First-principles data

When YZn (Pm-3m) is measured, the C11 is 99.7 GPa (single crystal, single-crystal measurement) and the C12 is 46.5 GPa (single crystal, single-crystal measurement). B2 YZn (Pm-3m, #221) was studied in r2SCAN, where its near-Fermi-level density of states (DOS, window half-width ≈ 0.2 eV) equals 0.896 states/eV per atom, its average v_F equals 3.899 10⁵ m/s, its isotropic shear modulus μ (Hill approximation) equals 38.85 GPa, its E_Hill equals 97.38 GPa, its stiffness matrix element C11 equals 101.1 GPa and its stiffness matrix element C12 equals 48.07 GPa. CoNiSi4 (P4/mmm, #123) (-0.75% axial strain in the [100] direction) was studied in PBE, where its near-Fermi-level density of states (DOS, window half-width ≈ 0.2 eV) equals 0.199 states/eV per atom, its E_strained − E_unstrained equals 0.506 meV/atom and its tension-positive uniaxial stress equals -1.458 GPa. Within PBEsol, VWSi4 (C2/m, #12) is found to have a near-Fermi-level density of states (DOS, window half-width ≈ 0.2 eV) of 0.334 states/eV per atom. Ti3Co3Ge2Si (P-6, #174) (+3.6% axial strain along [1-100] at fixed cross-section) was studied in r2SCAN, where its near-Fermi-level density of states (DOS, window half-width ≈ 0.2 eV) equals 0.759 states/eV per atom, its E_strained − E_unstrained equals 14.85 meV/atom and its tension-positive uniaxial stress equals 9.646 GPa. MnBN2 (P-3m1, #164) (under 8 GPa) was studied in TPSS, where its near-Fermi-level density of states (DOS, window half-width ≈ 0.2 eV) equals 0.498 states/eV per atom. Ta2NbWC4 (P-6m2, #187) was studied in SCAN, where its near-Fermi-level density of states (DOS, window half-width ≈ 0.2 eV) equals 0.619 states/eV per atom. Within PW91, Ti4O5 (I4/m, #87) (under 3 GPa) is found to have a near-Fermi-level density of states (DOS, window half-width ≈ 0.2 eV) of 0.435 states/eV per atom. Within LAK, Ti2Hf2VN5 (I4mm) is found to have a near-Fermi-level density of states (DOS, window half-width ≈ 0.2 eV) of 0.397 states/eV per atom, a spin polarisation near the Fermi level of 10.62 % and a largest atomic spin magnetic moment of 1.788 Bohr magnetons. Within PBEsol, PtGe (P213) (on the lattice of CoGe) is found to have a near-Fermi-level density of states (DOS, window half-width ≈ 0.2 eV) of 0.392 states/eV per atom. TiSn2S3Se3 (P3m1, #156) (biaxially strained by -2.4% in the (0001) plane) was studied in r²SCAN+D3(BJ), where its near-Fermi-level density of states (DOS, window half-width ≈ 0.2 eV) equals 0.076 states/eV per atom, its E_strained − E_unstrained equals 13.56 meV/atom and its mean in-plane stress (negative in compression) equals -3.967 GPa. LaPd2 (P6/mmm, #191) (biaxially strained by +1% in the (0001) plane) was studied in PBEsol, where its near-Fermi-level density of states (DOS, window half-width ≈ 0.2 eV) equals 0.592 states/eV per atom, its average v_F equals 4.199 10⁵ m/s, its E_strained − E_unstrained equals 2.134 meV/atom and its mean in-plane stress (negative in compression) equals 1.768 GPa. A sheet of TiOCl (-1.2% biaxial strain in its plane) was studied in PBE, where its near-Fermi-level density of states (DOS, window half-width ≈ 0.2 eV) equals 0.485 states/eV per atom. Within PBE, TiMoAlC (P-3m1) is found to have a near-Fermi-level density of states (DOS, window half-width ≈ 0.2 eV) of 0.304 states/eV per atom. AgF2 (Fm-3m, #225) was studied in PBE+D3(BJ), where its near-Fermi-level density of states (DOS, window half-width ≈ 0.2 eV) equals 2.025 states/eV per atom, its average v_F equals 1.051 10⁵ m/s and its energy per atom referenced to the P21/c structure equals 154.3 meV/atom. PbSi4CGe4 (Cm) was studied in PBEsol (remark: doubtful), where its near-Fermi-level density of states (DOS, window half-width ≈ 0.2 eV) equals 0.078 states/eV per atom. Within PBEsol, Ti4VCN4 (Immm, #71) (biaxially strained by -1.6% in the (001) plane) is found to have a near-Fermi-level density of states (DOS, window half-width ≈ 0.2 eV) of 0.422 states/eV per atom, an E_strained − E_unstrained of 9.918 meV/atom and a mean in-plane stress (negative in compression) of -10.85 GPa.